DFT results

[hybrid DFT (HSE06)] MgO in Fm-3m, cubic, (001) surface plane, 12.7 Å thick film: computed band gap = 4.95 eV [expt.: bulk MgO (Fm-3m): band gap 7.8 eV]
[DFT (PBE)] Ni2Cu3 in R-3m: computed band gap = 0.00 eV
[DFT-LDA] cubic CaO3Ti: computed band gap = 1.84 eV [expt.: CaO3Ti (perovskite): band gap 3.5 eV (approximate value)]
[r2SCAN+rVV10] MoS4W in Pmmn, orthorhombic: computed band gap = 0.89 eV [expt.: MoS4W (alloy, P63/mmc): band gap 1.4 eV (photoluminescence at ambient conditions)]
[optB86b-vdW] LiPSe2Te2Zn in C2, monoclinic: computed band gap = 0.88 eV
[HSE03] MgZnO2 in R3m, (11-20) surface, 8.1 Å film: computed band gap = 3.19 eV [expt.: MgZnO2 (alloy, P63mc): band gap 4.5 eV (film)]
[HSE06@PBE] As3Ga2In in Cmc2_1, orthorhombic, (010) surface plane, 10.6 Å thick film: computed band gap = 1.45 eV
[HSE06@PBE] GaBAs2 in R3m, (11-20) surface, 3.7 Å film: computed band gap = 2.06 eV
[DFT (PBEsol)] GaInN2 in P3m1, trigonal, (11-20) surface plane, 10.1 Å thick film: computed band gap = 0.74 eV [expt.: In0.5Ga0.5N (alloy, wurtzite, P63mc): band gap 1.75 eV (film, 295 K, optical absorption)]
[PBE0@PBE] PbCdS2 in R-3m, (10-10) surface, 3.5 Å film: computed band gap = 1.98 eV
[GFN1-xTB (tight binding)] SnSi5Ge6 in Pm: computed band gap = 0.29 eV
[DFT (PBEsol)] AlN4Sc3 in C2/m, monoclinic: computed band gap = 0.19 eV
[DFT (PBE)] B1 NSc, (001) surface plane, 6.7 Å thick film: computed band gap = 0.15 eV [expt.: bulk NSc (Fm-3m): band gap 0.9 eV]
[DFT (PBE)] Nb, (111) surface slab, approximately 10 Å thick: computed band gap = 0.00 eV
[DFT (PBEsol)] C2TaW in C2/m, monoclinic, (010) surface plane, 4.7 Å thick film: computed band gap = 0.00 eV
[DFT (r2SCAN)] CSi in Pmma, orthorhombic, (100) surface plane, 9.0 Å thick film: computed band gap = 0.33 eV [expt.: bulk CSi (4H, P63mc): band gap 3.23 eV (indirect)]
[r2SCAN+D3(BJ)] NbS3SeW in Cm, monoclinic, 2D sheet, 2L: computed band gap = 0.00 eV
[DFT (PBEsol)] AlAsBiIn in Pmm2, orthorhombic: computed band gap = 0.00 eV
[hybrid DFT (HSE06)] As2MgO6 in C2/m, monoclinic: computed band gap = 4.10 eV
[HSEsol] B2NP in R3m, rhombohedral, (11-20) surface plane, 7.3 Å thick film: computed band gap = 1.06 eV
[GW (G₀W₀@PBEsol)] AlGa3N4 in Pm-3m, cubic: computed band gap = 2.04 eV [expt.: AlGa3N4 (alloy, P63mc): band gap 3.95 eV (film, 106 nm, 300 K, spectroscopic ellipsometry)]
[DFT (PBEsol)] CoNi2Pt2 in Imm2, orthorhombic, (010) surface plane, 5.4 Å thick film: computed band gap = 0.00 eV
[PBE0@PBE] Ba4S3Te in Pm-3m, cubic: computed band gap = 3.31 eV
[PBE+SOC] ClI3K4 in Pm-3m, cubic: computed band gap = 3.87 eV